DFT results

NaAg2TaS4 (Fmm2)
functional: r²SCAN+rVV10
volumetric mass density: 5.16 g/cm^3
cohesive energy of the solid: 4.31 eV/atom

Si: the Si(001) surface with 1 Ge, 1 P and 3 H added, structure 790b6d
functional: r2SCAN meta-GGA
E − E_initial: -0.45 eV

AuCu3-type Ga3Sc
functional: r2SCAN meta-GGA
volume: 16.9 Å^3/atom
measured: volume 17.17 Å³/atom (diffraction)

WSe2, doped with 10^20.3 cm⁻³ Nb, grown at 1100 °C with anion share 0.65
functional: our DFT code (r²SCAN)
remark: an upper limit
compensating charge density (log10 of the value in cm⁻³): 12

BeSiP2 (#122)
functional: HSE06 hybrid DFT
calculated Eg: 1.85 eV

ZrAu3 (Pmmn), (001) surface
functional: RPBE
DFT (RPBE) adsorption energy for C*: 2.77 eV
adsorption energy of CO calculated with the RPBE functional: -1.00 eV
DFT-RPBE adsorption energy of atomic carbon minus that of CO: 3.77 eV

Ni2SmB2 (#15)
functional: r2SCAN meta-GGA
volume: 12.4 Å^3/atom

WMoO6 (P-1)
functional: r²SCAN+rVV10
formation energy from the elements: -2.16 eV/atom

solid solution of 45 mol% GaAs in GaSb, Zn-doped at a level of 10^17.8 cm⁻³, grown under hydrogen (10^−1 bar, 450 °C, anion share 0.5) and thermally annealed at 450 °C
functional: VASP (PBEsol with hybrid band edges)
remark: an upper limit
compensating charge density (log10 of the value in cm⁻³): 12

BaNiP (Cmce)
functional: r2SCAN meta-GGA
magnetic moment: 0.00 Bohr magnetons per atom

PdLiH (#123), (110) face
functional: r2SCAN meta-GGA
vacuum work function: 3.97 eV

PbHfSi2O8 (Pmma)
functional: DD-r²SCANH with spin-orbit coupling
calculated Eg: 4.08 eV

ReOs3B4 (P-6m2)
functional: DFT (PBEsol)
formation energy from the elements: -0.28 eV/atom

Rh3YB2 (#191)
functional: r2SCAN meta-GGA
volume: 13.1 Å^3/atom

InAcGe (#109)
functional: r2SCAN meta-GGA
magnetic moment: 0.00 Bohr magnetons per atom

Ta2Nd2O7Cl2 (#12)
functional: HSE06 hybrid DFT
remark: 4f levels left out
calculated min. direct gap: 4.81 eV

inverse perovskite InSc3N
functional: DFT (PBE)
volumetric mass density: 4.90 g/cm^3
energy relative to competing phases: -130 meV atom⁻¹
cohesive energy of the solid: 5.11 eV/atom
DOS at the Fermi level: 0.49 per eV per atom

tetrataenite (NiFe)
functional: DFT (PBE)
magnetic moment: 1.64 Bohr magnetons per atom
measured: NiFe (alloy, Fm-3m): saturation moment per atom 1.64 μB (magnetic induction)

In2BaO4 (#62)
functional: DD-r²SCANH with spin-orbit coupling
DD-r2SCANH minimum direct gap minus fundamental gap: 0.13 eV

MgZn3Se3Te grown cation layer first on In2PAs strained by −0.3%, with As–Be pairs incorporated
functional: our DFT code (LDA)
remark: positive if it keeps its carrier in the second material
offset between the conduction band minima: 0.251 eV

Mg3Pd2Au2 (I4/mmm), (112) surface
functional: r2SCAN meta-GGA
E_surf: 1.06 J m⁻²

thorium nitride fluoride (#129)
functional: r²SCAN+D4
formation energy from the elements: -3.05 eV/atom

AgPdBa2 (#225), (331) face
functional: r2SCAN meta-GGA
E_surf: 0.49 J m⁻²

Ga2Zn2S5 (#5)
functional: HSE06 hybrid DFT
calculated min. direct gap: 3.38 eV

PbIn3Au6 (#164)
functional: r²SCAN+rVV10
volume: 21.6 Å^3/atom

AlNiDy (#189)
functional: r2SCAN meta-GGA
remark: 4f moments left out
magnetic moment: 0.00 Bohr magnetons per atom
measured: saturation moment per atom 2 μB (Fe2P type, polycrystal, 4 K, vibrating sample magnetometer)

UPoO (#129)
functional: r2SCAN meta-GGA
formation energy from the elements: -2.26 eV/atom

ZnCdHg2S4 (#160)
functional: r²SCAN+rVV10
magnetic moment: 0.00 Bohr magnetons per atom

La2ScMgSb2 (P-4m2)
functional: r²SCAN+rVV10
volume: 28.2 Å^3/atom

WLiNaO4 (#91)
functional: r2SCAN meta-GGA
magnetic moment: 0.00 Bohr magnetons per atom

TaAgS3 (#63)
functional: r2SCAN meta-GGA
formation energy from the elements: -0.80 eV/atom

ZrCoBi (F-43m)
functional: r2SCAN meta-GGA
volume: 19.7 Å^3/atom